DFT results

Q: What does PBEsol give for Zr4Ta4HgAu3 in I4mm (remark: without LO-TO splitting)?
A: The highest-frequency Γ mode without LO–TO splitting is 201 cm-1.

Task: estimate the PET-OMat-S (machine-learned potential) result for Co2HfSi2 in I4/mmm (+2% biaxial strain in the (110) plane) (remark: without LO-TO splitting).
Answer: highest-frequency Γ mode without LO–TO splitting 478 cm-1

Q: What does r²SCAN give for Rb2RuClBr5 in I4mm (remark: without LO-TO splitting)?
A: The highest-frequency Γ mode without LO–TO splitting is 310 cm-1.

Task: estimate the r²SCAN result for InAl2GaAsBi3 in Pm (with the lattice vectors of InAl2GaAsSb3) (remark: without LO-TO splitting).
Answer: highest-frequency Γ mode without LO–TO splitting 340 cm-1

Q: What does LDA give for CdZn2SeTe2 in P2 (+1.2% [010] uniaxial strain) (remark: without LO-TO splitting)?
A: The highest-frequency Γ mode without LO–TO splitting is 208 cm-1.

Q: What does PBEsol give for CaZn2P2 in P-3m1 (+3% [11-20] uniaxial strain) (remark: without LO-TO splitting)?
A: The highest-frequency Γ mode without LO–TO splitting is 297 cm-1.

Q: What does MACE-MPA-0 (machine-learned potential) give for Ti3Ni2Zn3 in P-62m (remark: without LO-TO splitting)?
A: The highest-frequency Γ mode without LO–TO splitting is 229 cm-1.

Q: What does r²SCAN give for Cd3BiClI2 in Pm (remark: without LO-TO splitting)?
A: The highest-frequency Γ mode without LO–TO splitting is 193 cm-1.

Q: What does PET-OMAD-S (machine-learned potential) give for monoclinic Ga2S3 (remark: without LO-TO splitting)?
A: The highest-frequency Γ mode without LO–TO splitting is 393 cm-1.
Measurements on it find a highest zone-centre phonon of 411 cm⁻¹ (powder, infrared spectroscopy).

Task: estimate the PBEsol result for NiIn2 in P4/mmm (remark: without LO-TO splitting).
Answer: highest-frequency Γ mode without LO–TO splitting 216 cm-1

Task: estimate the PBEsol result for InGa2AlN2As2 in Pm (remark: without LO-TO splitting).
Answer: highest-frequency Γ mode without LO–TO splitting 559 cm-1

Task: estimate the PBEsol result for Ti4Zn in I4/mmm (-2.4% isotropic strain within the (100) plane) (remark: without LO-TO splitting).
Answer: highest-frequency Γ mode without LO–TO splitting 282 cm-1